DFT results

Crystal	Symmetry	System	Method	Remark	Result	measured
tetragonal Pt2AuAl	P4/mmm	-	optPBE-vdW	-	lowest zone-center optical phonon frequency (negative if imaginary) 80.65 cm^-1	-
tetragonal SrNi2Si2N	I4/mmm	+3% strain along the [100] axis, no transverse cell relaxation	DFT-PBEsol	-	lowest zone-center optical phonon frequency (negative if imaginary) 126.4 cm^-1	-
tetragonal NbIrCo2	P4/mmm	+1.6% (110) biaxial strain	DFT (r2SCAN)	-	lowest zone-center optical phonon frequency (negative if imaginary) 141.2 cm^-1; λ_ep 0.220; mean free path l_e of conduction electrons at 300 K 12.06 nm	-
triclinic CaPbCl2I2	P-1	-	r²SCAN+rVV10	-	lowest zone-center optical phonon frequency (negative if imaginary) 27.66 cm^-1	-
rhombohedral GaAl4Sb3As2	R3m	-	DFT (r2SCAN)	-	lowest zone-center optical phonon frequency (negative if imaginary) 40.74 cm^-1	-
trigonal Cd6S4SeTe	P3m1	-	DFT-PBEsol	-	lowest zone-center optical phonon frequency (negative if imaginary) 20.08 cm^-1; lattice thermal conductivity at 300 K, averaged over x, y and z 3.695 W/(m K); lattice thermal conductivity perpendicular to the c axis at 300 K 4.173 W/(m K); mean κ_lat of the monoisotopic crystal at T = 300 K 3.773 W/(m K)	-
rhombohedral Lu2Se3	R-3c	-	DFT (r2SCAN)	-	lowest zone-center optical phonon frequency (negative if imaginary) 59.51 cm^-1; lattice thermal conductivity at 300 K, averaged over x, y and z 3.740 W/(m K); lattice thermal conductivity perpendicular to the c axis at 300 K 3.364 W/(m K); κ_L along the c axis at 300 K 4.490 W/(m K); mean κ_lat of the monoisotopic crystal at T = 300 K 3.762 W/(m K)	-
orthorhombic FrK4Br5	Immm	+3.6% strain along the [010] axis, no transverse cell relaxation	DFT (r2SCAN)	-	lowest zone-center optical phonon frequency (negative if imaginary) 24.41 cm^-1; mean electronic dielectric constant ε_∞ 2.423; direction-averaged n(0) 1.557	-
tetragonal LaAuO	P4/nmm	-	DFT-PBEsol	-	lowest zone-center optical phonon frequency (negative if imaginary) 48.14 cm^-1	-
trigonal ordered ZnSe0.25Te0.75	P3m1	-	Stillinger-Weber (force field)	-	lowest zone-center optical phonon frequency (negative if imaginary) 44.67 cm^-1	-
rhombohedral KCoTe2	R3m	lattice parameters set to KCoSe2 values	PET-OMat-S (machine-learned potential)	-	lowest zone-center optical phonon frequency (negative if imaginary) 133.7 cm^-1	-
orthorhombic YTiNO2	I212121	-	MACE-MPA-0 (machine-learned potential)	-	lowest zone-center optical phonon frequency (negative if imaginary) 37.26 cm^-1	-
BeCu2SnSe4	I-42m	on the lattice of BeCu2SnS4	DFT (r2SCAN)	-	lowest zone-center optical phonon frequency (negative if imaginary) 39.10 cm^-1	-
vacancy-ordered double perovskite Cs2ZrBr6	Fm-3m	-	DFT (r2SCAN)	-	lowest zone-center optical phonon frequency (negative if imaginary) 30.08 cm^-1; mean electronic dielectric constant ε_∞ 3.218; direction-averaged n(0) 1.794; linear birefringence (e-ray index minus o-ray index) 0.000	-
LaNiO2	P4/mmm	-2.4% biaxial strain in the (001) plane, other dimensions held	HSEsol	doubtful	lowest zone-center optical phonon frequency (negative if imaginary) -112.1 cm^-1	-
YNbO4	F-43m	-	PBEsol+D3(BJ)-ATM	-	lowest zone-center optical phonon frequency (negative if imaginary) 25.99 cm^-1; mean electronic dielectric constant ε_∞ 2.347; direction-averaged n(0) 1.532; linear birefringence (e-ray index minus o-ray index) 0.000	-
monoclinic Li2MgSnS4	P2/m	-	DFT-PBEsol	-	lowest zone-center optical phonon frequency (negative if imaginary) 92.39 cm^-1	-
Zr3Ti3SiAs2	P-62m	-	DFT-PBEsol	-	lowest zone-center optical phonon frequency (negative if imaginary) 145.1 cm^-1	-
trigonal CaMg2Sb2	P-3m1	+1% (0001) biaxial strain	DFT-PBEsol	-	lowest zone-center optical phonon frequency (negative if imaginary) 76.15 cm^-1; lattice thermal conductivity at 300 K, averaged over x, y and z 4.677 W/(m K); lattice thermal conductivity perpendicular to the c axis at 300 K 4.739 W/(m K); κ_L along the c axis at 300 K 4.554 W/(m K); mean κ_lat of the monoisotopic crystal at T = 300 K 4.728 W/(m K)	unstrained CaMg2Sb2 (P-3m1): thermal conductivity = 4.55 W/(m K) (polycrystal, 295 K, laser flash)
NaCl-type InSe	-	+0.75% (001) biaxial strain	PBEsol+SOC	-	lowest zone-center optical phonon frequency (negative if imaginary) 89.46 cm^-1	-
MoNiAl	P-6m2	-	hybrid DFT (HSE06)	doubtful	lowest zone-center optical phonon frequency (negative if imaginary) 89.14 cm^-1	-
hexagonal Ca3ZnAl3Sn2	P-62m	-	DFT-PBEsol	-	lowest zone-center optical phonon frequency (negative if imaginary) 88.27 cm^-1; phonon-limited basal-plane resistivity at 300 K 40.08 μΩ cm; ρ_ph(300 K) along c 40.28 μΩ cm; λ_ep 0.491; mean free path l_e of conduction electrons at 300 K 6.084 nm	-
monoclinic ordered GaP0.6As0.4	C2	-	DFT (r2SCAN)	-	lowest zone-center optical phonon frequency (negative if imaginary) 104.7 cm^-1; mean electronic dielectric constant ε_∞ 10.14; direction-averaged n(0) 3.185	-
cubic FeSi2	Fm-3m	biaxially strained by +1% in the (111) plane, cell otherwise fixed	MACE-MPA-0 (machine-learned potential)	-	lowest zone-center optical phonon frequency (negative if imaginary) 250.0 cm^-1	-
orthorhombic HgZn3SeTe3	Pmm2	-	hybrid DFT (HSE06)	-	lowest zone-center optical phonon frequency (negative if imaginary) 30.73 cm^-1	-
monoclinic Y6N3S2O	C2/m	-	DFT (r2SCAN)	-	lowest zone-center optical phonon frequency (negative if imaginary) 115.4 cm^-1	-
WRu3Si4	R3	+2.25% shear strain between [11-20] and [1-100]	PET-MAD-S 1.6 (machine-learned potential)	-	lowest zone-center optical phonon frequency (negative if imaginary) 109.7 cm^-1	-
monoclinic TaB2F8	C2/m	lattice parameters set to VB2F8 values	rVV10	-	lowest zone-center optical phonon frequency (negative if imaginary) 77.66 cm^-1	-
orthorhombic MnAlSn	Pnma	-	DFT (r2SCAN)	-	lowest zone-center optical phonon frequency (negative if imaginary) 101.1 cm^-1	-
monoclinic Hg6SSe2Te3	Pm	-	MACE-MPA-0 (machine-learned potential)	-	lowest zone-center optical phonon frequency (negative if imaginary) 19.44 cm^-1	-
tetragonal Ga4AsPSb2	I-4	-	DFT-PBEsol	-	lowest zone-center optical phonon frequency (negative if imaginary) 63.10 cm^-1	-
KZn4P3	R-3m	-	DFT (r2SCAN)	-	lowest zone-center optical phonon frequency (negative if imaginary) 49.59 cm^-1	-